TaWTiN$_3$ (P$\bar{6}$2m) by AM05 → density of states within about 0.4 eV of the Fermi level 0.155 states/eV per atom
MnFeGa$_4$O$_8$ (F$\bar{4}$3m), -2.4% axial strain in the [110] direction by DFT-PBEsol (remark: not the ground state) → theoretical band gap 0.0 eV
ReWS3Se, sheet by DFT-r2SCAN → density of states within about 0.2 eV of the Fermi level 0.428 states/eV per atom
Ca$_2$F$_3$Cl (R3m), P = 6 GPa by DFT-PBEsol (remark: doubtful) → hole mass (harmonic mean over directions) 1.855 m_e
laffittite (AgHgAsS$_3$) by PBE0@PBE → theoretical band gap 2.8 eV; vs expt.: optical gap = 1.9 eV (at an unstated temperature)
HfZr$_2$GeO$_8$ (Pmm2) by MACE-MPA-0 (machine-learned potential) → volume 11 Å³/atom
Cs$_2$Pt$_3$S$_2$Se$_2$ (Fmm2), +1.5% axial strain in the [100] direction by DFT-PBEsol → hole mass (harmonic mean over directions) 1.008 m_e, energy relative to the unstrained cell 0.762 meV/atom, uniaxial stress, positive in tension 0.604 GPa
CdCu$_3$SnSiO$_8$ (R3m) by DFT-r2SCAN → largest spin moment on one atom 0.678 μB